With PET-OMat-S+D3(BJ) (machine-learned potential), we obtain for ordered Ga0.8Al0.2P0.2As0.8 in #8 a bulk modulus of 70 GPa. With PET-OMAD-S (machine-learned potential), we obtain for ordered KCaAs0.5Sb0.5 in #99 a bulk modulus of 20 GPa. Calculations on ordered Sn0.25Ge1.75Pb in #8 with PET-MAD-S 1.6 (machine-learned potential) yield a bulk modulus of 48 GPa. Calculations on Pt3Co5Ni2 in #156 with PET-OMat-S (machine-learned potential) yield a bulk modulus of 209 GPa. With SevenNet-0 (machine-learned potential), we obtain for Ba2TeO5 in #15 a bulk modulus of 78 GPa. Calculations on rock-salt ScS with optB88-vdW yield a bulk modulus of 104 GPa. With PET-OMat-S (machine-learned potential), we obtain for NiCo2Fe in #25 a bulk modulus of 175 GPa. Calculations on cubic K3Bi in Fm-3m with DFT-r2SCAN yield a bulk modulus of 14 GPa. Calculations on KFeTe2 in C2/c with PET-OMat-S (machine-learned potential) yield a bulk modulus of 14 GPa. With PET-OMAD-S (machine-learned potential), we obtain for Sc3C2Cl in P-3m1 a bulk modulus of 100 GPa. With SevenNet-0 (machine-learned potential), we obtain for Al2Cd3O6 in #160 a bulk modulus of 124 GPa. With GFN1-xTB (tight binding), we obtain for Ag6CdCl8 in #225 a bulk modulus of 55 GPa. Calculations on AlGaInSb3 in #156 with MACE-MPA-0 (machine-learned potential) yield a bulk modulus of 46 GPa. With DFT-PBE, we obtain for Sc2PCl3 in #123 (at the lattice parameters of Sc2PBr3) a bulk modulus of 36 GPa. Calculations on rock-salt InN with MACE-MPA-0 (machine-learned potential) yield a bulk modulus of 171 GPa. When it is measured, the bulk modulus is 170 GPa. Calculations on fluorite-type CuAl2 with DFT-PBEsol yield a bulk modulus of 102 GPa. When CuAl2 (I4/mcm) is measured, the bulk modulus is 117 GPa (powder, equation of state fit). Calculations on InGaN2 in P-4m2 with DFT-PBEsol yield a bulk modulus of 158 GPa. Calculations on Al in Fm-3m with DFT-PBEsol yield a bulk modulus of 83 GPa. As measured, it has a bulk modulus of 72.2 GPa (isothermal). Calculations on MgKAs in #129 with RPBE yield a bulk modulus of 23 GPa. With PET-OMat-S (machine-learned potential), we obtain for NiCoCu in #107 a bulk modulus of 175 GPa. Calculations on Ti4MoC5 in R-3m with GFN1-xTB (tight binding) yield a bulk modulus of 235 GPa. Calculations on InLa2ScO6 in #146 with MACE-MPA-0 (machine-learned potential) yield a bulk modulus of 99 GPa. With PET-OMat-S (machine-learned potential), we obtain for Al5Sb3Bi2 in R3m a bulk modulus of 44 GPa. With DFT-PBEsol, we obtain for HfGeSi2O8 in Pm a bulk modulus of 254 GPa. Calculations on InCuSn in I4/mmm with PET-MAD-S 1.6 (machine-learned potential) yield a bulk modulus of 62 GPa. Calculations on HfSrO3 in #221 (at the lattice parameters of SrMoO3) with PET-OMat-S (machine-learned potential) yield a bulk modulus of 203 GPa. Calculations on ordered Ba0.5Sr0.5ZrO3 in #225 with DFT-PBEsol yield a bulk modulus of 164 GPa. With DFT-PBEsol, we obtain for GaNaS2 in #140 a bulk modulus of 36 GPa. With GFN1-xTB (tight binding), we obtain for zinc-blende BP in #216 a bulk modulus of 163 GPa. In experiments on it, the bulk modulus is 172 GPa. Calculations on Tl2Te5 in #87 with DFT-PBEsol yield a bulk modulus of 19 GPa. With DFT-PBEsol, we obtain for NbBiO4 in #65 a bulk modulus of 163 GPa. With PET-OMat-S (machine-learned potential), we obtain for MoWZrC2 in #160 a bulk modulus of 219 GPa.